Within r²SCAN, tetragonal RuRhNi2Cu8 (#139) is found to have a lattice constant a of 3.641 Å, a lattice constant c of 21.33 Å, a density of 9.748 g/cm³ and a mean distance to the nearest neighbour of 2.502 Å. Within r²SCAN, B2 TiCo is found to have a lattice constant a of 2.987 Å, a density of 6.654 g/cm³ and a mean distance to the nearest neighbour of 2.587 Å. As measured, it has a = 2.991 Å. Within r²SCAN+D3(BJ), triclinic C26H16 (#2) (at 1.5 GPa) (remark: doubtful: two programs disagree under rVV10) is found to have a lattice constant a of 6.328 Å and a change in volume of -8.913 %. In the lab, C26H16 (P-1) shows a = 6.292, b = 7.673, c = 16.424 Å (single crystal, 123 K, single-crystal X-ray diffraction, on the paper's own axes). Ta2CrMn3 (R-3m) (spins parallel) was studied in GGA-PBEsol, where its lattice constant a equals 4.831 Å, its lattice constant c equals 11.53 Å, its density equals 12.37 g/cm³ and its mean distance to the nearest neighbour equals 2.506 Å. C13H17Cl2N5O2Pt (P-1) was studied in rVV10, where its lattice constant a equals 6.697 Å, its lattice constant b equals 11.54 Å, its lattice constant c equals 12.07 Å, its density equals 2.149 g/cm³ and its mean distance to the nearest neighbour equals 1.203 Å. trigonal CGe13Si2 (#156) was studied in r²SCAN, where its lattice constant a equals 3.900 Å, its lattice constant c equals 25.64 Å, its density equals 4.977 g/cm³, its mean distance to the nearest neighbour equals 2.353 Å, its shortest distance from C to its first shell of neighbours equals 2.012 Å and its longest distance from C to its first shell of neighbours equals 2.012 Å. α-iron (-2.4% uniaxial strain along [111]) was studied in GGA-PBEsol, where its lattice constant a equals 2.774 Å, its density equals 8.691 g/cm³, its mean distance to the nearest neighbour equals 2.354 Å, its shortest distance from Fe to its first shell of neighbours equals 2.354 Å, its longest distance from Fe to its first shell of neighbours equals 2.419 Å and its mean transverse strain equals 0.629 %. Experimentally, unstrained Fe (Im-3m) has a = 2.87 Å (298 K). Experimentally, unstrained Fe (α, bcc, Im-3m) has a density of 7.87 g/cm³ (298 K). orthorhombic Ti2Ga (#63) was studied in r²SCAN, where its lattice constant a equals 3.034 Å, its lattice constant b equals 13.97 Å, its lattice constant c equals 4.562 Å, its density equals 5.684 g/cm³, its mean distance to the nearest neighbour equals 2.727 Å and its shortest distance from Ti to its first shell of neighbours equals 2.705 Å. Within GGA-PBEsol, orthorhombic LaCe2In2 (#44) (+0.8% uniaxial strain along [100]) is found to have a lattice constant a of 4.706 Å, a lattice constant b of 7.373 Å, a lattice constant c of 8.247 Å, a density of 7.531 g/cm³, a mean distance to the nearest neighbour of 2.945 Å and a shortest distance from La to its first shell of neighbours of 3.188 Å. Within r²SCAN, Pb2Cd3SeTe4 (I4mm) is found to have a lattice constant a of 4.430 Å, a lattice constant c of 30.56 Å, a density of 7.426 g/cm³ and a mean distance to the nearest neighbour of 2.959 Å. Within r²SCAN, SrPbHf2O6 (P4/mmm) is found to have a lattice constant a of 4.111 Å, a lattice constant c of 8.226 Å, a density of 8.931 g/cm³ and a mean distance to the nearest neighbour of 2.222 Å. chromium gallium carbide MAX phase (-2% biaxial strain in the (0001) plane) was studied in r²SCAN, where its lattice constant a equals 2.797 Å, its lattice constant c equals 12.59 Å, its density equals 7.228 g/cm³, its mean distance to the nearest neighbour equals 2.115 Å, its shortest distance from C to its first shell of neighbours equals 1.947 Å and its longest distance from C to its first shell of neighbours equals 1.947 Å. Experimentally, unstrained Cr2GaC (P63/mmc) has a = 2.88, c = 12.61 Å and a density of 6.81 g/cm³ (theoretical density from lattice parameters).